DFT results

Within r2SCAN, RuCoNi (space group #156) is found to have a transverse speed of sound in a polycrystal of 3.348 km/s and an elastic Debye temperature of 488.1 K. Within BEEF-vdW, Ba2HfO4 (space group #139) is found to have a bulk modulus of 108 GPa. Ba2Li2HfS5 (space group C2/m) was studied in r2SCAN+rVV10, where its volume equals 22.9 Å³/atom. Ta3AgAu (space group Fmm2) (I4mm order) was studied in HSE06, where its density of states within about 0.4 eV of the Fermi level equals 0.464 states/eV per atom. In experiments on AlAs (F-43m), the volume is 22.67 Å³/atom (diffraction). zinc-blende aluminium arsenide was studied in r2SCAN, where its volume equals 22.9 Å³/atom. Within r2SCAN+D3(BJ), ordered SnS0.5Se1.5 (space group #12) (39% unlike-species pairs, C2/m ordering) is found to have a density of 4.366 g/cm³, a mean distance to the nearest neighbour of 2.487 Å, a lattice constant a of 11.23 Å, a lattice constant b of 6.600 Å, a lattice constant c of 11.02 Å and a β of the conventional cell of 109.5 °. Within MACE-MPA-0 (machine-learned potential), Nb4W2CoAl (space group #166) (remark: without LO-TO splitting) is found to have a highest zone-center phonon of 319 cm-1. Pt7Al (space group Fm-3m) (at 2 GPa) was studied in PET-OMAD-S (machine-learned potential), where its volume equals 14.7 Å³/atom.